According to DFT-r2SCAN, trigonal ZnS (P3m1) (remark: signs depend on the cell's orientation) has a second-order NLO tensor element d<sub>33</sub> of -11.5 pm/V, a second-order NLO tensor element d<sub>31</sub> of 5.30 pm/V and a second-order NLO tensor element d<sub>22</sub> of 0.00 pm/V. When LiI (P63mc) is measured, the optical gap is 6.12 eV (film, exciton spectrum). According to r2SCAN+rVV10, hexagonal LiI (P6<sub>3</sub>mc) has a computed smallest direct band-gap energy E<sub>g</sub>,dir of 5.03 eV and a computed band gap with SOC of 4.71 eV. At the DFT-r2SCAN level, avogadrite (KBF<sub>4</sub>) (remark: without LO-TO splitting) shows an ω<sub>max</sub>(Γ) of 1165 cm⁻¹. At the r2SCAN+rVV10 level, monoclinic AuS (C2/m) (T = 600 K) shows a median velocity of phonons carrying heat along the best-conducting direction of 1.9 km/s and a median τ<sub>ph</sub> (heat carriers, highest-κ direction) of 11 ps.